Calculated properties

Crystal & Symmetry & System & lab value & Method & Remark & Result \\
\hline
Co13Pd & Cm & neutral Co vacancy (site 7 of 13), 42-atom cell & - & r²SCAN & - & DOS within ~0.4 eV of E$_F$ 0.847 states/eV per atom; DOS spin polarization near E$_F$ -69.26 %; M$_{tot}$ per cell 69.83 Bohr magnetons; largest local magnetic moment (spin contribution) 2.022 Bohr magnetons \\
LaPdAuIn(11$\bar{2}$0) surface & R3m & film thickness 4.7 Å & - & r²SCAN+SOC & - & DOS within ~0.2 eV of E$_F$ 0.383 states/eV per atom \\
MgCdZnTe3 & Imm2 & (010) surface, 11.2 Å film & - & r²SCAN & - & surface energy γ 0.32 J/m2 \\
Zn$_3$Ga$_5$ & R$\bar{3}$m & Ag dopant on a Zn site ($\mathrm{Ag_{Zn}}$), 1 out of 12 & - & HSE & doubtful & DOS within ~0.4 eV of E$_F$ 0.312 states/eV per atom \\
MgGa$_5$O$_8$ & F$\bar{4}$3m & N dopant on an O site ($\mathrm{N_{O}}$) (next to 4 Ga), dopant: N, 6.25% & - & OFR2 & - & DOS within ~0.4 eV of E$_F$ 0.050 states/eV per atom \\
Ir$_6$Pt$_4$NiPd & P$\bar{1}$ & - & - & GGA-PBEsol & - & longitudinal sound velocity v$_l$ (polycrystalline) 5.040 km/s; S-wave velocity of the polycrystalline material 2.702 km/s; θ$_D$^el 371.5 K \\
Hf$_2$Zr$_3$Sb$_3$ & P6$_3$/mcm & neutral H interstitial ($\mathrm{H_{i}}$), cell size N$_{atoms}$ = 32 & - & OFR2 & - & DOS within ~0.4 eV of E$_F$ 0.744 states/eV per atom \\
Pd$_8$GaTe$_2$(001) surface & P$\bar{1}$ & film thickness 12.7 Å & - & PBEsol+DMFT & - & largest persistent d-electron local moment in the paramagnet 0.029 Bohr magnetons; instantaneous d-shell moment (maximum over sites) 0.713 Bohr magnetons; quasiparticle mass enhancement 1/Z 1.052 \\
VNi$_3$Se$_4$ & P$\bar{4}$3m & Ta dopant on a vanadium site ($\mathrm{Ta_{V}}$), 1 out of 4 & - & DFT-LDA & doubtful: it includes the strain energy of another functional's geometry & substitutional energy 0.29 eV \\
Ruddlesden-Popper Ba$_2$ZrO$_4$ & - & Ge dopant on an O site ($\mathrm{Ge_{O}}$) (next to 1 Zr), 1 out of 20 & - & GGA-PBEsol & - & M$_{tot}$ per cell 2 Bohr magnetons; largest local magnetic moment (spin contribution) 0.829 Bohr magnetons \\
Zn$_3$V$_2$O$_8$ & Cmce & - & band gap 2.96 eV (powder, UV-vis absorption edge with integrating sphere) & AM05 & - & calculated widest band gap in the vicinity of the Fermi level 2.688 eV; calculated E$_{gap}$ (HOMO-LUMO) 2.688 eV \\
VPt3S4Se4 & - & In substituting for Pt (next to 3 S and 3 Se) in a sheet, 1 in 9 & - & HSE & doubtful: it includes the strain energy of another functional's geometry & substitutional energy 0.65 eV \\